{"formula": "Sr3Pd4Al2", "sg": "C2/m", "xc": "r²SCAN", "remark": "metallic, and in good metals electrons carry most of the heat", "bulk-to-shear modulus ratio": 2.49, "longitudinal wave velocity [km/s]": 3.97, "shear sound velocity [km/s]": 2.03, "average elastic wave velocity v_m [km/s]": 2.28, "characteristic Debye temperature Θ [K]": 236, "minimum lattice thermal conductivity κ_min [W/(m K)]": 0.54}
{"formula": "LaAuSn", "sg": "F-43m", "xc": "r²SCAN", "bulk-to-shear modulus ratio": 2.48, "longitudinal wave velocity [km/s]": 3.60, "shear sound velocity [km/s]": 1.84, "average elastic wave velocity v_m [km/s]": 2.07, "characteristic Debye temperature Θ [K]": 202, "minimum lattice thermal conductivity κ_min [W/(m K)]": 0.44}
{"formula": "Ni2MnFe3(PO4)6", "sg": "R3", "xc": "r2SCAN+U", "remark": "metallic, and in good metals electrons carry most of the heat", "bulk-to-shear modulus ratio": 2.35, "longitudinal wave velocity [km/s]": 7.67, "shear sound velocity [km/s]": 3.99, "average elastic wave velocity v_m [km/s]": 4.47, "characteristic Debye temperature Θ [K]": 585, "minimum lattice thermal conductivity κ_min [W/(m K)]": 1.7}
{"formula": "IrGe4", "sg": "Ccce", "experimental value": "IrGe4 (P3121): Debye temperature 362 K (single crystal, calorimetric, low-temperature specific heat)", "xc": "r²SCAN", "remark": "metallic, and in good metals electrons carry most of the heat", "bulk-to-shear modulus ratio": 1.78, "longitudinal wave velocity [km/s]": 4.55, "shear sound velocity [km/s]": 2.58, "average elastic wave velocity v_m [km/s]": 2.87, "characteristic Debye temperature Θ [K]": 330, "minimum lattice thermal conductivity κ_min [W/(m K)]": 0.81}